{"formula": "Mn3Sn", "sg": "P63/mmc", "case": "(0001) surface, 8.5 Å film", "xc": "DFT-PBEsol", "DOS within ~0.2 eV of EF [states/eV per atom]": 1.130, "spin polarization near the Fermi level [%]": -3.89, "maximum site-projected spin moment [μB]": 2.620}
{"formula": "gamma′-Fe4N", "lab value": "ordered moment = 3 μB (for Fe, corner site, approximate)", "xc": "AM05", "DOS within ~0.4 eV of EF [states/eV per atom]": 0.988, "spin polarization near the Fermi level [%]": -48.38, "maximum site-projected spin moment [μB]": 2.732}
{"formula": "3C-GaP (1 1 0)", "case": "9.7 Å film", "xc": "DFT-PBE", "mean nearest-neighbour (NN) spacing [Å]": 2.362, "distance between the top and bottom atomic planes of the slab [Å]": 8.192, "shortest nearest-neighbor distance [Å]": 2.341}
{"formula": "AlSb", "sg": "F-43m", "case": "(110) surface, 4.4 Å film", "lab value": "ionisation energy = 5.22 eV ((110) face)", "xc": "DFT-PBE", "ionization potential (IP) [eV]": 5.13}
{"formula": "monoclinic CoGe (1 0 0)", "sg": "C2/m", "case": "17.0 Å film", "xc": "DFT-PBE", "DOS within ~0.2 eV of EF [states/eV per atom]": 0.668}
{"formula": "wurtzite InAs", "sg": "P63mc", "case": "(10-10) surface, 3.7 Å film", "lab value": "InAs (wurtzite, P63mc): band gap = 0.44 eV (nanostructure, 300 K, polarized photocurrent spectroscopy)", "xc": "DFT-PBEsol", "calculated lowest direct bandgap [eV]": 1.394}
{"formula": "HfZrCo2Ni2Si4", "sg": "C2/m", "xc": "SevenNet-l3i5 (machine-learned potential)", "Debye temperature from elastic wave velocities [K]": 390.9}
{"formula": "In3AlGa2N6 (10-10)", "sg": "P31m", "case": "15.2 Å film", "xc": "HSE06@PBE", "calculated lowest direct bandgap [eV]": 1.620}
{"formula": "Sn2S3Se", "sg": "Pm", "case": "2D sheet, 2 layers", "xc": "SCAN", "remark": "doubtful", "ionization potential (IP) [eV]": 6.73}
{"formula": "GdPtBi", "sg": "F-43m", "case": "neutral Bi interstitial, 24-atom cell, from the pure elements", "xc": "DFT-PBE", "remark": "doubtful", "defect formation energy [eV]": 3.23}
{"formula": "GeSi5N8", "sg": "Pm", "xc": "DFT-PBE", "calculated maximum gap around the Fermi energy [eV]": 4.105, "calculated energy gap between occupied and unoccupied states [eV]": 4.105}
{"formula": "Ba2TiSnO6", "sg": "Fm-3m", "case": "Ga substituting for Sn, 1 in 4", "xc": "DFT-r2SCAN", "lattice parameter a [Å]": 8.106, "average bond length at the dopant site (6 nearest neighbors) [Å]": 2.058, "change in average atomic volume [%]": -0.949}